Calculated properties

r2SCAN meta-GGA predicts that Sn3GeO8 (Cm, monoclinic) has a lattice parameter a of 14.58 Å, a lattice constant b of 3.117 Å and a c lattice constant of 10.35 Å.
In the lab, PdSr2O3 (Immm) shows a = 3.531 Å (295 K, powder X-ray diffraction, on the paper's own axes) and a density of 6.06 g/cm³ (X-ray density, X-ray powder diffraction). r2SCAN meta-GGA predicts that PdSr2O3 (Immm, orthorhombic) has a lattice parameter a of 3.540 Å, a lattice constant b of 4.005 Å, a c lattice constant of 12.82 Å, a mass density of 6.022 g/cm³, a mean nearest-neighbour (NN) spacing of 2.176 Å and a minimum nearest-neighbour distance of 2.002 Å.
r2SCAN+D3(BJ) gives C-site Si in ZnC (P-3m1, trigonal) (1 of 18 replaced) a lattice parameter a of 2.506 Å, a c lattice constant of 9.447 Å, an average distance from the impurity site to the 3 nearest atoms of 1.767 Å and a relative change in mean atomic volume of 0.398 %.
r2SCAN meta-GGA predicts that S-site P (site 4 of 7) in Zn3Cd4S7 (Imm2, orthorhombic) (1 of 14 replaced) has a lattice parameter a of 3.991 Å, a lattice constant b of 3.941 Å, a c lattice constant of 40.50 Å, an average distance from the impurity site to the 4 nearest atoms of 2.419 Å and a relative change in mean atomic volume of 0.044 %.
r2SCAN+D3(BJ) predicts that CdSb2Se4 (C2/m) has a lattice parameter a of 13.50 Å and a lattice constant b of 4.023 Å.
rVV10 predicts that Te-site Bi (site 2 of 3) in Pt2Ti2Se5Te3 (P3m1, trigonal) (1 of 9 replaced) has a lattice parameter a of 3.846 Å, a c lattice constant of 22.90 Å, an average distance from the impurity site to the 3 nearest atoms of 2.776 Å and a relative change in mean atomic volume of 0.099 %.
r2SCAN meta-GGA gives In-site Cd (4-fold site) in In4ZnMgO8 (R3m, rhombohedral) (25% Cd doping) a lattice parameter a of 6.388 Å, a c lattice constant of 15.22 Å, an average distance from the impurity site to the 4 nearest atoms of 2.146 Å and a relative change in mean atomic volume of 1.559 %.
r2SCAN meta-GGA gives Sn2Pt3 (Cmcm, orthorhombic) a lattice parameter a of 3.845 Å, a lattice constant b of 12.60 Å and a c lattice constant of 7.803 Å.
r2SCAN meta-GGA gives Zn-site Ga in ZnHg2CdS4 (I-42m, tetragonal) (1 of 4 replaced) a lattice parameter a of 5.804 Å, a c lattice constant of 11.57 Å, an average distance from the impurity site to the 4 nearest atoms of 2.315 Å and a relative change in mean atomic volume of 1.242 %.
HSE06 hybrid DFT gives Ga3InAs2Sb2 (C2, monoclinic) a lattice parameter a of 13.36 Å, a lattice constant b of 6.024 Å and a c lattice constant of 6.027 Å.
r2SCAN+D3(BJ) gives S-site Cl (site 3 of 4) in Sn5S8Se2 (P-3m1, trigonal) (1 of 24 replaced) a lattice parameter a of 3.702 Å, a c lattice constant of 30.10 Å, an average distance from the impurity site to the 3 nearest atoms of 2.762 Å and a relative change in mean atomic volume of 0.751 %.
r2SCAN meta-GGA gives Al2Co3Mo (P4/mmm, tetragonal) a lattice parameter a of 2.736 Å, a c lattice constant of 9.375 Å, a mass density of 7.729 g/cm³, a mean nearest-neighbour (NN) spacing of 2.457 Å and a minimum nearest-neighbour distance of 2.423 Å.
r2SCAN meta-GGA predicts that Ge-site Pb in stannite ZnCu2GeTe4 (1 of 4 replaced) has a lattice parameter a of 6.072 Å, a c lattice constant of 12.05 Å, an average distance from the impurity site to the 4 nearest atoms of 2.889 Å and a relative change in mean atomic volume of 2.052 %.
r2SCAN meta-GGA predicts that Si-site Ga in orthorhombic BeSiN2 (Pna2_1, orthorhombic) (1 of 16 replaced) has a lattice parameter a of 4.993 Å, a lattice constant b of 5.744 Å, a c lattice constant of 4.688 Å, an average distance from the impurity site to the 4 nearest atoms of 1.894 Å and a relative change in mean atomic volume of 0.814 %.
GGA-PBEsol predicts that Zn-site In in Zn2PtTi5 (C2/m, monoclinic) (1 of 8 replaced) has a lattice parameter a of 5.284 Å, a lattice constant b of 5.593 Å, a c lattice constant of 8.790 Å, an average distance from the impurity site to the 12 nearest atoms of 2.832 Å and a relative change in mean atomic volume of 1.738 %.
r2SCAN meta-GGA predicts that As-site Si (site 1 of 3) in Pt4BaAs6 (C2/c, monoclinic) (4.17% Si doping) has a lattice parameter a of 8.744 Å, a lattice constant b of 8.378 Å, a c lattice constant of 12.06 Å, an average distance from the impurity site to the 4 nearest atoms of 2.450 Å and a relative change in mean atomic volume of -0.230 %.